In3Ga4P6As [R3m], +3% biaxial strain in the (0001) plane / r2SCAN / mean atomic volume: 24.0 A^3/atom
In2Al3As3Bi2 [R3m] / HSE06 / mean atomic volume: 28.5 A^3/atom
ordered Si0.75Ge0.25C [P-43m] / PET-OMAD-S+D3(BJ) (machine-learned potential) / mean atomic volume: 10.5 A^3/atom
CsKCd2As2 [C2/m] / r2SCAN / mean atomic volume: 32.5 A^3/atom
Be4ZrTi [Immm], +0.5% biaxial strain in the (001) plane / PBEsol / mean atomic volume: 12.3 A^3/atom
Ba2Sr2P2O [I4/mmm], -1% (001) biaxial strain / HSE06 / mean atomic volume: 27.9 A^3/atom
ordered Cd0.4Zn0.6Se [I-4m2] / LDA / mean atomic volume: 24.0 A^3/atom
CdHg3SSe3 [Pm] / r2SCAN+rVV10 / mean atomic volume: 28.2 A^3/atom
Ca2RhAuN [P4/mmm] / r2SCAN / mean atomic volume: 18.9 A^3/atom
YScW10 [C2/m] / r2SCAN+SOC / mean atomic volume: 16.8 A^3/atom
Au2P2Se3S [P1] / vdW-DF-cx / mean atomic volume: 22.3 A^3/atom
Zn3PtSn8 [Pm-3m] / MS1 / mean atomic volume: 24.0 A^3/atom
In2GaAlSb3As [P1] / PBEsol / mean atomic volume: 29.9 A^3/atom
HfTaIn4 [P4/mmm] / BLYP / mean atomic volume: 24.2 A^3/atom
InB3As2Sb2 [C2] / HSE12 / mean atomic volume: 18.8 A^3/atom
magnesium pyrovanadate [P-1], ε_[100] = +0.8%, uniaxial / r2SCAN / mean atomic volume: 12.1 A^3/atom [observed: unstrained Mg2V2O7 (P-1): volume = 12.13 Å³/atom (diffraction)]
Cd2ZnS3 [P63mc] / PET-OMat-S (machine-learned potential) / mean atomic volume: 24.1 A^3/atom
Pd2CuIn [I4/mmm] / HSE12 / mean atomic volume: 15.3 A^3/atom
6H-zinc sulphide, at 4.5 GPa / MACE-MPA-0 (machine-learned potential) / mean atomic volume: 19.1 A^3/atom [observed: ZnS (4-layer polytype, P63mc) at ambient pressure: volume = 19.81 Å³/atom (diffraction)]
CdPb4SSe4 [I-4m2] / PET-OMAD-S (machine-learned potential) / mean atomic volume: 35.4 A^3/atom
Al2GeO5 [Cmcm] / rigid-ion Morse (force field) (remark: doubtful: it relaxed to a cell whose proportions differ from the given one's by over 8%) / mean atomic volume: 9.8 A^3/atom
chalcopyrite zinc silicon phosphide / vdW-DF2 / mean atomic volume: 20.5 A^3/atom
K2AuBr2Cl2 [Cmmm], -0.5% (001) biaxial strain / HSE06 / mean atomic volume: 32.6 A^3/atom
Sr3TiAl2O9 [P-3m1], -0.5% biaxial strain in the (0001) plane / r2SCAN / mean atomic volume: 11.2 A^3/atom